Simulation summary

ordered Mg0.75Hg0.25Se (R-3m, No. 166) by HSE06 => theoretical electronic band gap 0.92 eV
CuAgZnSiSTe3 (P1, No. 1) by r2SCAN => largest normal-mode wavenumber at the simulation cell's Brillouin-zone center 425.1 cm⁻¹, mixing enthalpy with respect to Cm Cu2ZnSiSTe3 and Cm Ag2ZnSiSTe3 5.876 meV atom⁻¹
Cd3HgS2Se2 (R3m), +2% biaxial strain in the (10-10) plane by PBEsol => lowest zone-center optical phonon frequency (negative if imaginary) 24.41 cm⁻¹
RaSnF6 (R-3, No. 148) by r2SCAN+D3(BJ) => formation energy -3.38 eV/atom
Nb2IrRh (P4/mmm, No. 123) by HSE06 => theoretical electronic band gap 0.00 eV
MoP (P-6m2), -3% biaxial strain in the (11-20) plane by HSE06 => average volume per atom 13.6 A^3/atom; vs observed: unstrained MoP (P-6m2): volume = 14.35 Å³/atom (diffraction)
Ba2CaCdC4O12 (Pm, No. 6) by r2SCAN => average volume per atom 13.2 A^3/atom
Be2Zn3S3Te2 (R3m, No. 160) by HSE06 => average volume per atom 21.0 A^3/atom
Sr2PdGa3 (Pmm2, No. 25) by PET-OMAD-S (machine-learned potential) (remark: without LO-TO splitting) => maximum zone-center phonon frequency (no LO-TO splitting) 217 cm⁻¹
cubic barium zirconate (Pm-3m, No. 221), uniaxially strained by -1% along [001] by PBEsol => lowest zone-center optical phonon frequency (negative if imaginary) 85.26 cm⁻¹, average high-frequency dielectric constant 4.935, long-wavelength index of refraction (isotropic average) 2.221, optical anisotropy Δn (ne − no) 0.005; vs observed: unstrained BaZrO3 (Pm-3m): electronic permittivity = 4
Ga2Al2N3As (P3m1), at 20 GPa by PBEsol (remark: without LO-TO splitting) => maximum zone-center phonon frequency (no LO-TO splitting) 763 cm⁻¹
tetragonal perovskite potassium niobate by r2SCAN => lattice parameter a 3.975 Å, c 4.107 Å, density 4.605 g/cm³, mean nearest-neighbour distance 2.092 Å; vs observed: a = 3.997, c = 4.063 Å (tetragonal); KNbO3 (Amm2): density = 4.64 g/cm³ (298 K)
Al6P4AsSb (P3m1, No. 156) by PBEsol => average volume per atom 22.1 A^3/atom
Nb3Mo5 (P-4m2, No. 115) by PET-OMAD-S (machine-learned potential) => polycrystalline shear modulus in the Voigt-Reuss-Hill approximation 71.48 GPa, Young's modulus E in the Hill approximation 193.3 GPa, single-crystal elastic constant C11 307.6 GPa, single-crystal elastic constant C12 198.6 GPa, single-crystal elastic constant C13 147.7 GPa, single-crystal elastic constant C33 358.1 GPa
RbVI6 (C2/m, No. 12) by r2SCAN (remark: doubtful: it relaxed to a cell whose proportions differ from the given one's by over 8%) => average volume per atom 42.6 A^3/atom
RbZnSb (F-43m, No. 216) by PBEsol => formation energy -0.01 eV/atom